Computed values

## zinc-blende InP, (001)-plane biaxial strain: +2%
GFN1-xTB (tight binding) results
E(ε) − E(0): 5.019 meV per atom
mean biaxial stress (tension positive): 1.502 GPa

## Mn-Ir-Au compound MnIr2Au (Pmm2, #25)
PBE results
remark: not the ground state
electronic density of states near the Fermi level (within about 0.2 eV): 0.951 states/eV per atom
avg. Fermi velocity vF: 2.745 10⁵ m/s
spin polarization around the Fermi energy: 1.98 %
largest on-site spin moment: 3.478 μ_B

## molybdenum rhenium sulfide (Mo3ReS8) (Imm2, #44), (010)-plane biaxial strain: +1.5%
PBE+D3(BJ) results
distance from Mo to its farthest first-shell neighbor: 2.446 Å
relative change in the (010) interplanar spacing: -0.694 %

## scandium copper sulfide (ScCuS2) (P3m1, #156)
PBE results
cell volume per atom: 18 Å³/atom
experimental value: volume 18.40 Å³/atom (diffraction)

## MgGeO2 (P4mm, #99)
HSE06@PBE results
theoretical minimum vertical band gap: 2.940 eV

## SrAl2HfO6 (I-42m)
PBEsol results
cell volume per atom: 10 Å³/atom

## ZrSiC2 (P63mc, #186), uniaxially strained by -2.25% along [0001]
r²SCAN+D3(BJ) results
cell volume per atom: 13 Å³/atom

## SiTi (Fm-3m), -1.5% biaxial strain in the (001) plane
PBE results
mass per unit volume: 3.909 g/cm^3
mean nearest-neighbour distance: 2.510 Å
shortest center-to-vertex distance in the Si coordination polyhedron: 2.510 Å
distance from Si to its farthest first-shell neighbor: 2.561 Å
relative change in the (001) interplanar spacing: 0.522 %
experimental value: unstrained SiTi (orthorhombic, Pnma): density 4.34 g/cm³ (printed as specific gravity)

## gallium aluminum nitride (GaAlN2) (P3m1, #156), (0001)-plane biaxial strain: +1.5%
PBE+D3(BJ) results
remark: doubtful: it includes the strain energy of another functional's geometry
E(ε) − E(0): 4.764 meV per atom

## HfSr2GeO6 (Fm-3m, #225)
r2SCAN results
B0: 188 GPa

## ZnCuPI (Pmm2, #25), under 1 GPa
LDA results
electronic density of states near the Fermi level (within about 0.2 eV): 0.369 states/eV per atom
avg. Fermi velocity vF: 4.535 10⁵ m/s

## cesium lithium bismuth bromide (Cs2LiBiBr6) (Fm-3m, #225), uniaxially strained by +1% along [111]
PBEsol results
mean electronic dielectric constant ε∞: 3.987
static refractive index n(0) averaged over directions: 1.997
refractive index difference ne − no: -0.002

## gallium indium nitride (Ga4InN5) (R-3m, #166)
HSEsol results
theoretical minimum vertical band gap: 2.134 eV
experimental value: Ga4InN5 (alloy, P63mc): band gap 2.66 eV (film, 45 nm, band-edge photoluminescence peak)

## hafnium zirconium oxide (HfZrO4) (P-4m2, #115), +1.6% biaxial strain in (001), no Poisson relaxation
SevenNet-0+D3(BJ) (machine-learned potential) results
E(ε) − E(0): 9.982 meV per atom
mean biaxial stress (tension positive): 8.706 GPa

## titanium vanadium iodide (TiVI6) (P-31m, #162), uniaxially strained by -0.5% along [0001]
r²SCAN+rVV10 results
largest on-site spin moment: 2.346 μ_B

## tungsten molybdenum selenide (W3MoSe8) (Imm2, #44), (010)-plane biaxial strain: -0.8%
GFN1-xTB (tight binding) results
E(ε) − E(0): 1.441 meV per atom
mean biaxial stress (tension positive): -1.546 GPa

## Hf2ZrTiO8 (P2), +1.6% uniaxial strain along [001], other dimensions held
HSE06 results
theoretical minimum vertical band gap: 4.502 eV

## scandium iron germanide (ScFeGe) (P-62m, #189)
PBEsol results
magnetization M: 0.6 Bohr magnetons per atom

## ScGaO3 (Pm-3m)
optB88-vdW results
harmonic mean of the directional hole effective masses: 0.688 m0
arithmetic mean of the Voigt and Reuss shear moduli: 98.25 GPa
isotropic Young's modulus in the Voigt–Reuss–Hill (VRH) scheme: 251.7 GPa
stiffness matrix element C11: 353.7 GPa
stiffness matrix element C12: 110.8 GPa

## hafnium titanium sulfide (HfTiS4) (I-4m2, #119), +1.5% biaxial strain in (100), no Poisson relaxation
PBE results
E(ε) − E(0): 3.751 meV per atom
mean biaxial stress (tension positive): 1.723 GPa

## ZnNaCO3F (P-6m2, #187)
LDA results
lowest zone-center optical phonon frequency (negative if imaginary): -315.9 cm-1
mean electronic dielectric constant ε∞: 2.817
static refractive index n(0) averaged over directions: 1.678
refractive index difference ne − no: -0.190

## beta-AlNi, uniaxially strained by -2% along [111]
EAM (force field) results
remark: without LO-TO splitting
maximum zone-center phonon frequency (no LO-TO splitting): 351 cm-1

## Mg3MnTe4 (P-4m2), +2.25% biaxial strain in the (001) plane, other dimensions held
PBE results
magnetization M: 0.0 Bohr magnetons per atom

## SbO2 (Fm-3m, #225), at the lattice parameters of BiO2
PET-MAD-S 1.6 (machine-learned potential) results
arithmetic mean of the Voigt and Reuss shear moduli: 59.26 GPa
isotropic Young's modulus in the Voigt–Reuss–Hill (VRH) scheme: 146.6 GPa
stiffness matrix element C11: 265.1 GPa
stiffness matrix element C12: 6.81 GPa
stiffness matrix element C44: 33.04 GPa
Hill-averaged Poisson ratio: 0.237

## potassium lithium niobium oxide (KLiNb2O6) (R3, #146), (0001)-plane biaxial strain: -3%
MACE-MPA-0 (machine-learned potential) results
E(ε) − E(0): 18.55 meV per atom
mean biaxial stress (tension positive): -6.395 GPa

## Cs3IBr2 (P-6m2, #187)
LDA results
theoretical minimum vertical band gap: 3.352 eV

## Ga6P4SbAs (Pm, #6), -3.6% biaxial strain in (001), no Poisson relaxation
LDA results
remark: doubtful
electron effective mass: 0.23 m0

## lead mercury sulfide (PbHgS2) (R-3m, #166)
PET-MAD-S 1.6 (machine-learned potential) results
stiffness matrix element C11: 78.07 GPa
stiffness matrix element C12: 67.33 GPa
stiffness matrix element C13: 49.00 GPa
stiffness matrix element C33: 89.96 GPa
stiffness matrix element C44: -2.93 GPa

## MgPbSSe (Amm2, #38)
LDA results
formation energy from the elements: -0.7 eV/atom

## mercury tin nitride (HgSnN2) (R3m, #160), uniaxially strained by +1.2% along [11-20]
PBEsol results
electronic density of states near the Fermi level (within about 0.2 eV): 0.242 states/eV per atom
avg. Fermi velocity vF: 1.925 10⁵ m/s
E(ε) − E(0): 0.419 meV per atom
uniaxial normal stress (compression negative): 0.814 GPa

## HFeO2 (P-1), at 2 GPa
PBEsol results
magnetization M: 0.0 Bohr magnetons per atom

## chromium silicide (CrSi2) (I4/mmm, #139)
PBEsol results
remark: doubtful
electronic density of states near the Fermi level (within about 0.2 eV): 0.108 states/eV per atom